Simulation summary

## EuAgSeF (space group P4/nmm), (100) facet, 10.2 Å film
HSE06 results
remark: doubtful
theoretical band gap: 0.91 eV
measured: bulk EuAgSeF (P4/nmm): band gap 2.11 eV (powder, diffuse reflectance spectroscopy)

## Cu2SnCl6 (space group R-3), sheet, 1 layer
HSE06+D3 results
cleavage energy: 0.18 J/m²

## Cd3S2Se (space group R3), As substituting for Se (site 2 of 2), 1 in 4
HSE06 results
theoretical widest gap near the Fermi level: 1.413 eV
theoretical gap between filled and empty levels: 0.000 eV

## Ra2CdBi2 (space group Ibam), neutral bismuth vacancy (V_Bi), 30-atom cell
HSE06 results
theoretical widest gap near the Fermi level: 0.616 eV
theoretical gap between filled and empty levels: 0.000 eV

## Zr2NbAg (space group P4/mmm)
HSE06 results
theoretical band gap: 0.00 eV

## rhombohedral perovskite lanthanum aluminium oxide, Bi dopant on an Al site, 1 in every 8 substituted
r2SCAN results
lattice constant a: 5.510 Å
lattice constant c: 13.35 Å
mean distance from the doped site to its 6 nearest neighbours: 2.228 Å
change in volume per atom: 7.260 %

## sodium diselenide (space group P6_3/mmc), chlorine-on-selenium substitution (Cl_Se), 1 in 16
PBEsol results
remark: doubtful
net spin moment of the cell: 0.284 μB
largest spin moment on one atom: 0.057 μB

## KGeF2Cl (space group P21/m), (010) surface, 5.9 Å film
vdW-DF-C09 results
ionization energy: 6.07 eV